Simulation summary

Calculations on XA-type Fe<sub>2</sub>CoSi with r2SCAN meta-GGA yield a largest atomic moment of 2.81 μB, a magnetisation of 1.42 T, a size of the spin polarisation at Fermi level of 15 % and a lead of parallel spins over the best other order of 127 meV per magnetic atom. When it is measured, the saturation moment per atom is 1.22 μB (polycrystal, 5 K, SQUID magnetometry at 5 T).

Calculations on YOF (C2/c) (temperature: 300) with r2SCAN meta-GGA yield a lattice thermal conductivity along c at 300 K by the Boltzmann equation in r2SCAN of 2.33 W/(m K).

With r2SCAN meta-GGA, we obtain for the (100) surface of ScGaO3 (C2/m) a surface energy of 0.68 J/m2.

Calculations on orthorhombic ZrSn<sub>2</sub>O<sub>6</sub> (Cmmm) with HSE06 hybrid DFT yield a theoretical least direct gap of 3.56 eV and a theoretical band gap with spin-orbit coupling of 3.57 eV.